Computed values

## indium monoselenide (InSe) [R-3m, No. 166]
PBEsol0 results
calculated smallest direct gap: 1.589 eV
expt.: InSe (layered): smallest direct gap = 1.42 eV (optical)

## CsKRb2Mg4P4 [I4mm, No. 107], +2% (100) biaxial strain
HSE06 results
calculated smallest direct gap: 2.123 eV

## MgAs2 [I4122, No. 98], at the lattice parameters of CdAs2
r²SCAN results
calculated smallest direct gap: 1.101 eV

## Cd3HgSe4 [R3m, No. 160], at the lattice parameters of Cd3HgS4
DD-r2SCANH results
calculated smallest direct gap: 1.340 eV

## Cu2TlGaSe4 [I-42m, No. 121]
HSE06 results
calculated smallest direct gap: 0.291 eV

## AuAl3As2Se2 [P-4m2, No. 115]
v2-sregTM results
calculated smallest direct gap: 0.921 eV

## Co4P4SeS3 [R3, No. 146], +2.4% (10-10) biaxial strain
GW (G0W0 from r2SCAN) results
calculated smallest direct gap: 1.942 eV

## germania (GeO2) [Pna21, No. 33]
SCAN results
calculated smallest direct gap: 4.420 eV
expt.: GeO2 (rutile, P42/mnm): band gap = 4.68 eV (10 K, optical absorption)

## Ag2AsOF5 [Imm2]
HSE06 results
calculated smallest direct gap: 3.314 eV

## InAl4As4Sb [I-4m2, No. 119]
HSE06 results
calculated smallest direct gap: 1.661 eV

## CdHg3ZnS5 [R3m, No. 160]
HISS+SOC results
calculated smallest direct gap: 1.290 eV

## InGaBP3 [P3m1, No. 156], -0.5% (0001) biaxial strain
r²SCAN results
calculated smallest direct gap: 0.465 eV